Simulation summary

Q: What does DFT (LDA) give for perovskite MnCaO₃ (space group Pnma, No. 62) (remark: not the ground state)?
A: The magnetization M is 0.60 Bohr magnetons per atom.

Task: estimate the DFT-PBEsol result for a (111) slab of L12 MnNi₃ (8.1 Å thick film).
Answer: magnetization M 1.29 Bohr magnetons per atom

Task: estimate the DFT (LDA) result for a (001) slab of manganosite (MnO) (11.1 Å thick film) (remark: not the ground state).
Answer: magnetization M 2.44 Bohr magnetons per atom

Q: What does rSCAN give for a (001) slab of Cr₂VO₆ (space group P4₂/mnm, No. 136) (12.8 Å thick film)?
A: The magnetization M is 0.56 Bohr magnetons per atom.

Task: estimate the DFT-PBEsol result for a (010) slab of VTiO₄ (space group Cmmm, No. 65) (9.8 Å thick film).
Answer: magnetization M 0.17 Bohr magnetons per atom

Task: estimate the DFT-PBEsol result for a (010) slab of FeCo (space group Cmmm, No. 65) (11.9 Å thick film).
Answer: magnetization M 2.19 Bohr magnetons per atom

Task: estimate the DFT (LDA) result for Ni3Cu (space group C2/m).
Answer: magnetization M 0.35 Bohr magnetons per atom

Task: estimate the DFT-r2SCAN result for PdCo₃ (space group Imm2, No. 44).
Answer: magnetization M 1.45 Bohr magnetons per atom

Task: estimate the BLYP result for Al₅Ni₄Co (space group Cmmm, No. 65).
Answer: magnetization M 0.03 Bohr magnetons per atom

Q: What does DFT (LDA) give for CdI2-type FeBr₂ (space group P3̄m1, No. 164)?
A: The magnetization M is 1.33 Bohr magnetons per atom.
In the lab, it shows a saturation moment per atom of 1.416 μB (in a saturating field, 4.2 K, magnetization above the metamagnetic transition at 3.15 T).

Task: estimate the vdW-DF2 result for a (110) slab of B2 TiCo (space group Pm3̄m, No. 221) (10.5 Å thick film).
Answer: magnetization M 0.16 Bohr magnetons per atom

Task: estimate the DFT-PBEsol result for a (110) slab of Fe₂VTi (space group P4/mmm, No. 123) (4.1 Å thick film) (remark: doubtful).
Answer: magnetization M 0.08 Bohr magnetons per atom

Q: What does DFT-PBE give for a (112̄0) slab of NiAs-type CrTe (8.1 Å thick film)?
A: The magnetization M is 1.98 Bohr magnetons per atom.

Task: estimate the WC result for Fe₃Co₃LiGe₄ (space group R3m, No. 160).
Answer: magnetization M 0.55 Bohr magnetons per atom

Task: estimate the DFT-PBEsol result for inverse Heusler RuMn₂Si (remark: doubtful).
Answer: magnetization M 0.50 Bohr magnetons per atom

Q: What does DFT-PBE give for ReCo₃ (space group Imm2, No. 44)?
A: The magnetization M is 0.66 Bohr magnetons per atom.

Q: What does DFT-PBE give for a (010) slab of CrLi₂O₃ (space group Cc, No. 9) (12.7 Å thick film)?
A: The magnetization M is 0.33 Bohr magnetons per atom.

Q: What does DFT-PBEsol give for Ni?
A: The magnetization M is 0.67 Bohr magnetons per atom.
Experiment gives Ni (Fm-3m) a saturation moment per atom of 0.6 μB (bulk).

Task: estimate the DFT-PBE result for a (101̄0) slab of CoRu (space group P3̄m1, No. 164) (4.6 Å thick film).
Answer: magnetization M 0.87 Bohr magnetons per atom

Task: estimate the DFT-PBEsol result for a (110) slab of CoHfSi (space group F4̄3m, No. 216) (10.1 Å thick film).
Answer: magnetization M 0.00 Bohr magnetons per atom

Task: estimate the DFT-PBEsol result for the (110) surface of cubic Mn3Ga (space group Fm-3m) (6.0 Å film) (remark: not the ground state; doubtful).
Answer: magnetization M 0.75 Bohr magnetons per atom

Q: What does DFT-r2SCAN give for a (112̄0) slab of CoRh (space group R3̄m, No. 166) (5.2 Å thick film)?
A: The magnetization M is 1.56 Bohr magnetons per atom.

Task: estimate the DFT-r2SCAN result for the (101) surface of CsFe2As2 (space group I4/mmm) (3.6 Å film).
Answer: magnetization M 0.88 Bohr magnetons per atom

Q: What does DFT-r2SCAN give for a (001) slab of Ni₂Fe (space group P2/m, No. 10) (12.1 Å thick film)?
A: The magnetization M is 1.46 Bohr magnetons per atom.

Q: What does DFT-PBEsol give for a two-dimensional (2D) nanosheet of FeCl₃ (remark: not the ground state)?
A: The magnetization M is 1.25 Bohr magnetons per atom.

Task: estimate the TPSS result for MnPtMgO₄ (space group Imma, No. 74).
Answer: magnetization M 0.43 Bohr magnetons per atom

Task: estimate the DFT-PBEsol result for a (100) slab of rutile-type CoF₂ (6.9 Å thick film).
Answer: magnetization M 1.00 Bohr magnetons per atom

Task: estimate the DFT-r2SCAN result for NiPdCoFe (space group Pm, No. 6).
Answer: magnetization M 1.45 Bohr magnetons per atom
Experiment gives Fe0.25Co0.25Ni0.25Pd0.25 (alloy, Fm-3m) a saturation moment per atom of 1.458 μB (50 K, isothermal magnetization curve).

Q: What does optB88-vdW give for L12 Co₃Al?
A: The magnetization M is 0.94 Bohr magnetons per atom.

Q: What does DFT-r2SCAN give for tetrataenite (NiFe)?
A: The magnetization M is 1.72 Bohr magnetons per atom.
In the lab, NiFe (alloy, Fm-3m) shows a saturation moment per atom of 1.64 μB (magnetic induction).

Task: estimate the DFT-PBEsol result for a (100) slab of PdCo (space group Pmmn, No. 59) (5.3 Å thick film).
Answer: magnetization M 1.13 Bohr magnetons per atom

Task: estimate the DFT (LDA) result for a slab model of the (110) surface of AlNi (roughly 8 Å in thickness, outermost Al sites occupied by Mn).
Answer: magnetization M 1.01 Bohr magnetons per atom